DFT results

| crystal | symmetry | experimental value | theory | remark | incompressibility [GPa] |
|---|---|---|---|---|---|
| TiMoCo₂Al₄ | Pmm2 | - | EAM (force field) | - | 102 |
| rock-salt scandium mononitride | - | bulk modulus = 221 GPa (powder, synchrotron XRD in a diamond anvil cell to 53.9 GPa) | LDA | - | 231 |
| L12 Ni3Pd | Pm-3m | - | r²SCAN | - | 205 |
| Ni₄Ti₃Al | Im3̄m | - | MACE-MPA-0 (machine-learned potential) | - | 142 |
| Ba₂NbZrO₆ | P4/mmm | - | r²SCAN | - | 173 |
| IrCoSi4 | R-3m | - | SevenNet-l3i5 (machine-learned potential) | - | 160 |
| HAlO₂ | Pmmn | HAlO2 (Pmn21): bulk modulus = 162.9 GPa (single crystal, Brillouin scattering) | PBE+D3(BJ) | - | 86 |
| Hg2SnF6 | P-31m | - | PBE | - | 52 |
| Sr₃In₃Si₂TaO₁₄ | P321 | - | SevenNet-l3i5+D3(BJ) (machine-learned potential) | doubtful: the cell is unstable against strain in DFT | 94 |
| WTi₃O₈ | C222 | - | SevenNet-l3i5 (machine-learned potential) | - | 161 |
| MoCo₃Ge₄ | R3 | - | MACE-MPA-0 (machine-learned potential) | - | 154 |
| Cs₂NaBr₃ | P3̄m1 | - | PBEsol | - | 14 |